Calculated properties

r2SCAN+U gives LiMn2O4 (Pm) a ΔE$_{f}$ of -2.0 eV/atom. In experiments on LiMn2O4 (Fd-3m), the formation enthalpy is -1381 kJ/mol (298 K).

r2SCAN gives Zr$_{3}$Ge$_{2}$Sb$_{4}$ (P4/nmm, tetragonal) (nonmagnetic calculation) a ρ of 7.47 g cm⁻³, a crystal binding energy relative to isolated atoms of 4.48 eV/atom and a Fermi-level density of states of 0.35 per eV per atom.

HSE06 predicts that Lu3InO6 (P21/c) has a magnetization M of 0.0 μB per atom.

PBE gives Fe$_{8}$P (R$\bar{3}$, rhombohedral) a magnetization M of 2.0 μB per atom.

PBE predicts that CuAl2-type FeGe$_{2}$ has a largest site-resolved magnetic moment of 1.49 Bohr magnetons, a spontaneous magnetization of 0.00 T, a spin polarization ratio at the Fermi energy (absolute value) of 0.0 % and an energy by which FM order is favored over the best competing order of -26 meV per magnetic atom. In the lab, it shows an ordered moment of 1.2 μB (for Fe).

r2SCAN gives Ti$_{2}$MnCu (Fm$\bar{3}$m, cubic) an average volume per atom of 14 Å³/atom.

r2SCAN+rVV10 gives KCuAu$_{4}$S$_{3}$ (Ibam, orthorhombic) a ρ of 8.28 g cm⁻³, an E$_{hull}$ (compound itself excluded from the hull) of 100 meV per atom and a crystal binding energy relative to isolated atoms of 3.56 eV/atom.

r2SCAN predicts that CaSn$_{2}$ (P$\bar{3}$m1, trigonal) has a ρ of 5.05 g cm⁻³, a crystal binding energy relative to isolated atoms of 3.36 eV/atom and a Fermi-level density of states of 0.11 per eV per atom.